| formula | space group | measured | functional | V/N [Å^3/atom] |
|---|---|---|---|---|
| CuAgCl<sub>2</sub> | P3m1, trigonal | - | SevenNet-0 (machine-learned potential) | 23.0 |
| Mg3Tm | Pm-3m | - | GGA-PBEsol | 25.4 |
| AlInScN<sub>3</sub> | P3m1, trigonal | - | PET-MAD-S 1.6 (machine-learned potential) | 10.7 |
| CoMoSi | F-43m, cubic | - | GGA-PBE | 14.2 |
| hexagonal Gd2O3 | P-3m1 | Gd2O3 (Ia-3): volume 15.70 Å³/atom (diffraction) | CHGNet 0.3.0+D3(BJ) (machine-learned potential) | 14.2 |
| BaSnF4 | P4/nmm | - | PBE+D3(BJ) | 17.5 |
| PdPtGeSi | Pmc2<sub>1</sub>, orthorhombic | - | PET-MAD-S 1.6 (machine-learned potential) | 15.6 |
| NbTi<sub>2</sub>Mn<sub>3</sub>P<sub>6</sub> | P-31m, trigonal | - | SevenNet-0 (machine-learned potential) | 14.7 |
| Ga<sub>3</sub>AlIn<sub>4</sub>N<sub>8</sub> | Pm, monoclinic | - | DFT-LDA | 13.0 |
| GeSi<sub>3</sub> | P2/m, monoclinic | - | revPBE | 21.5 |
| Co<sub>3</sub>Ta<sub>3</sub>Ge<sub>2</sub>Si | P-62m, hexagonal | - | SevenNet-l3i5 (machine-learned potential) | 14.0 |
| FeB-type NiY | - | volume 20.34 Å³/atom (diffraction) | GGA-PBE | 20.3 |
| β-HgS | F-43m, cubic | volume 25.05 Å³/atom (diffraction) | PET-OMat-S+D3(BJ) (machine-learned potential) | 25.9 |
| Cu<sub>4</sub>Pt | Immm, orthorhombic | - | MEAM (force field) | 12.5 |
| Hg4Se3S | P-43m | - | GGA-PBEsol | 28.1 |
| NbTi<sub>2</sub>C<sub>3</sub> | Immm, orthorhombic | - | GGA-PBEsol | 10.3 |